[r2SCAN+rVV10] MgCd5As4 (Ibca), temperature: 300: c-axis lattice thermal conductivity at 300 K from the Boltzmann transport equation with r2SCAN = 0.41 W/mK
[r²SCAN] Zn3Se2Cl2 (P-4m2): r2SCAN electronic dielectric constant = 4.03
[r2SCAN+rVV10] Au3Sn5P6 (I-43m): density = 7.24 g cm⁻³, E_hull (compound itself excluded from the hull) = 69 meV/atom, cohesive energy Ec = 3.61 eV atom⁻¹
[r2SCAN with independent particles and G0W0's gap] hexagonal zinc sulfide, gap: G0W0, wavelength: 193, thickness: 500: variation of the optical absorption onset with polarisation = 0.06 eV, absorption coefficient at 193 nm = 82.28 per μm, theoretical maximum solar cell efficiency for a film 500 nm thick = 0.5 %, ion-clamped dielectric constant within the independent-particle approximation (IPA) = 5.00, Abbe coefficient = 22.5 [measured: ZnS (F-43m): electronic permittivity 5.13]